fully quasi-harmonic phonons in HSE06 (with r2SCAN's k-mesh correction) gives β-NaFeO2-type magnesium silicon nitride an α_V/3 (300 K, full QHA, HSE06) of 3.7 ×10⁻⁶ K⁻¹. As measured, it has a linear thermal expansion coefficient of 3.82 10⁻⁶/K (polycrystal, 300 K).